{"formula": "HfTiO4", "sg": "I-4m2", "case": "+0.75% shear strain between [110] and [001]", "xc": "PBE", "remark": "doubtful: the cells may differ in a second way, such as a distortion that only some of them made, so their differences needn't come from the stated change", "lowest optical phonon at the zone centre (negative if imaginary) [cm⁻¹]": 89.07, "mean electronic relative permittivity": 5.118, "long-wavelength refractive index (mean over directions)": 2.262, "experiment": "HfTiO4 (orthorhombic, Pbcn): refractive index 2.2 (film, at 550 nm, annealed, XPS Hf:Ti 0.38:0.62)"}
{"formula": "CaSe2", "sg": "I4/mmm", "case": "+3% uniaxial strain along [001], other dimensions held", "xc": "PBE+D3(BJ)", "lowest optical phonon at the zone centre (negative if imaginary) [cm⁻¹]": 35.14}
{"formula": "CaC₂-II", "sg": "C2/c", "xc": "PBE", "lowest optical phonon at the zone centre (negative if imaginary) [cm⁻¹]": 75.86}
{"formula": "CdBaF₄", "sg": "R3̄m", "xc": "PET-MAD-S 1.6 (machine-learned potential)", "lowest optical phonon at the zone centre (negative if imaginary) [cm⁻¹]": 50.65}
{"formula": "NbWAl6", "sg": "Cmmm", "xc": "MACE-MPA-0 (machine-learned potential)", "lowest optical phonon at the zone centre (negative if imaginary) [cm⁻¹]": 93.57}
{"formula": "AlInO₃", "sg": "R3c", "xc": "MACE-MPA-0+D3(BJ) (machine-learned potential)", "lowest optical phonon at the zone centre (negative if imaginary) [cm⁻¹]": 140.2}
{"formula": "wurtzite AlSb", "xc": "PBE", "lowest optical phonon at the zone centre (negative if imaginary) [cm⁻¹]": 47.93}
{"formula": "PdPt₃Si₄", "sg": "Pm", "xc": "LDA", "lowest optical phonon at the zone centre (negative if imaginary) [cm⁻¹]": 42.07}
{"formula": "HfF₂I₂", "sg": "Cmmm", "xc": "PBE+D3(BJ)", "lowest optical phonon at the zone centre (negative if imaginary) [cm⁻¹]": 37.63}
{"formula": "ordered PbZr₀.₅Ti₀.₅O₃", "sg": "P4mm", "xc": "PBEsol", "lowest optical phonon at the zone centre (negative if imaginary) [cm⁻¹]": 40.79, "mean electronic relative permittivity": 6.543, "long-wavelength refractive index (mean over directions)": 2.558, "birefringence (extraordinary less ordinary index)": -0.085, "experiment": "PbZr0.5Ti0.5O3 (alloy, P4mm): refractive index 2.54 (film, ellipsometry at 633 nm); PbZr0.5Ti0.5O3 (perovskite, P4mm): electronic permittivity 5.64 (film, spectroscopic ellipsometry)"}
{"formula": "CrB-type NiB", "xc": "PET-MAD-S 1.6 (machine-learned potential)", "lowest optical phonon at the zone centre (negative if imaginary) [cm⁻¹]": 187.9}
{"formula": "Ga2NP", "sg": "P-4m2", "xc": "PET-MAD-S 1.6 (machine-learned potential)", "lowest optical phonon at the zone centre (negative if imaginary) [cm⁻¹]": 136.1}